At the r2SCAN level, CaGe4O9 (C2) (+0.5% biaxial strain in the (010) plane) shows a calculated band gap of 3.95 eV.
According to GW (G₀W₀@r2SCAN), cubic double perovskite strontium aluminum tantalate has a calculated band gap of 5.68 eV.
At the optB88-vdW level, VAg₃Se₄ (P4̄3m, cubic) shows a calculated band gap of 0.58 eV.
According to r2SCAN, cubic magnesium dioxide (uniaxial [001] strain of +3%) has a calculated band gap of 4.56 eV. Experimentally, MgO2 (Pa-3) has an optical gap of 4.41 eV (nanostructure, UV-Vis absorption).
According to HISS, Pt3Ni2 (C2/m) (on the lattice of Rh3Ni2) has a calculated band gap of 0.00 eV.
According to DD-PBE0, BeMgGe₂P₄ (I4̄, tetragonal) (lattice fixed to that of MgBeSi₂P₄) has a calculated band gap of 1.73 eV.
According to QSGW, TiSiO₄ (titanium orthosilicate) (I4̄, tetragonal) (under biaxial strain of -1.5% in the (001) plane) (remark: doubtful: the result may owe much to the strain of another method's geometry) has a calculated band gap of 9.05 eV.
At the DSH level, Ga₂O₃ (gallia) (Pbcn, orthorhombic) (under biaxial strain of -0.5% in the (010) plane) shows a calculated band gap of 5.55 eV. Experimentally, unstrained Ga2O3 (C2/m) has a band gap of 4.8 eV.
At the HSE06 level, ZnZr2Sn (I4/mmm) (on the lattice of MgZr2Sn) shows a calculated band gap of 0.00 eV.
At the TM level, TaHfScO₆ (P4₂nm, tetragonal) shows a calculated band gap of 3.54 eV.
At the B1WC level, InGaN2 (P3m1) (at 3 GPa) shows a calculated band gap of 1.54 eV. Experimentally, In0.5Ga0.5N (alloy, wurtzite, P63mc) has a band gap of 1.75 eV (film, 295 K, optical absorption).
At the HISS level, Mo₅Ta (Cmmm, orthorhombic) shows a calculated band gap of 0.00 eV.
According to LDA, Sn₂IrRhBa (I4̄m2, tetragonal) has a calculated band gap of 0.00 eV.
According to r2SCAN, ZnCdRb₂P₂ (P6̄m2, hexagonal) has a calculated band gap of 0.46 eV.
According to HSE06, W₂MoTa (Fm3̄m, cubic) has a calculated band gap of 0.00 eV.
At the HSE12s level, TiNbCN (P6̄m2, hexagonal) (lattice fixed to that of NbMoCN) shows a calculated band gap of 0.00 eV.
At the HSE06 level, LiGaSeS (I212121) shows a calculated band gap of 3.66 eV.
According to rVV10, Hf2SnS3Se3 (P3m1) has a calculated band gap of 0.19 eV.
At the optB86b-vdW level, TiIrCu (Cmcm) shows a calculated band gap of 0.00 eV.
At the r2SCAN+SOC level, Pt₃Ru (P4/mmm, tetragonal) shows a calculated band gap of 0.00 eV.
According to revM06, SiP (silicon monophosphide) (P3̄m1, trigonal) has a calculated band gap of 2.20 eV. In the lab, SiP (Cmc21) shows a band gap of 1.71 eV.
At the PBEsol level, AgLi₃Pd₄Zr₄ (Imm2, orthorhombic) shows a calculated band gap of 0.00 eV.
At the HSE06 level, Ag₅YAs (P4/mmm, tetragonal) shows a calculated band gap of 0.00 eV.
According to DD-r2SCANH, SrNa₂S₂ (P3̄m1, trigonal) (lattice fixed to that of Na₂BaS₂) has a calculated band gap of 4.56 eV.